| crystal | space group | theory | result | experiment |
|---|---|---|---|---|
| orthorhombic silver(III) oxide | No. 43 | r2SCAN meta-GGA | refractive indices for light polarised (along a) 3.682; refractive indices for light polarised (along b) 3.481; refractive indices for light polarised (along c) 2.903 | - |
| orthorhombic TaZn2N3 | No. 36 | r2SCAN meta-GGA | refractive indices for light polarised (along a) 2.554; refractive indices for light polarised (along b) 2.493; refractive indices for light polarised (along c) 2.518 | - |
| LaZr3F15 | R3m | r2SCAN meta-GGA | refractive indices for light polarised (across c) 1.563; refractive indices for light polarised (along c) 1.564 | - |
| orthorhombic silica | No. 20 | r2SCAN meta-GGA | refractive indices for light polarised (along a) 1.467; refractive indices for light polarised (along b) 1.467; refractive indices for light polarised (along c) 1.469 | SiO2 (P3221): refractive index = 1.544 (at 589 nm, in the basal plane, mineralogical reference value); SiO2 (hexagonal): refractive index = 1.5534 (single crystal, at 589.3 nm, along c, 291 K) |
| tetragonal ScGeSbO6 | No. 102 | r2SCAN meta-GGA | refractive indices for light polarised (across c) 2.013; refractive indices for light polarised (along c) 2.121 | - |
| Mg2HgTe3 | Cc | r2SCAN meta-GGA | refractive indices for light polarised (along b) 2.550; refractive indices for light polarised (at θ = 87° from z and φ = 0° from x) 2.558; refractive indices for light polarised (at θ = 3° from z and φ = 180° from x) 2.593 | - |
| tetragonal Cr2ScAgO8 | No. 119 | r2SCAN meta-GGA | refractive indices for light polarised (across c) 2.370; refractive indices for light polarised (along c) 2.471 | - |
| triclinic TeSe | No. 1 | r2SCAN meta-GGA | refractive indices for light polarised (at θ = 73° from z and φ = 49° from x) 3.916; refractive indices for light polarised (at θ = 84° from z and φ = 141° from x) 3.952; refractive indices for light polarised (at θ = 18° from z and φ = −111° from x) 4.921 | - |
| tetragonal MgAg2SiS4 | No. 82 | r2SCAN meta-GGA | refractive indices for light polarised (across c) 2.316; refractive indices for light polarised (along c) 2.239 | - |
| orthorhombic InNaBr4 | No. 19 | r2SCAN and r2SCAN+rVV10 | refractive indices for light polarised (along a) 1.812; refractive indices for light polarised (along b) 1.805; refractive indices for light polarised (along c) 1.787 | - |
| monoclinic C5H6BiCl4N | No. 9 | r2SCAN meta-GGA | refractive indices for light polarised (at θ = 11° from z and φ = 0° from x) 1.730; refractive indices for light polarised (at θ = 79° from z and φ = 180° from x) 1.811; refractive indices for light polarised (along b) 1.838 | - |
| BiO(NO3) | Aem2 | r2SCAN meta-GGA | refractive indices for light polarised (along a) 1.943; refractive indices for light polarised (along b) 2.126; refractive indices for light polarised (along c) 1.963 | - |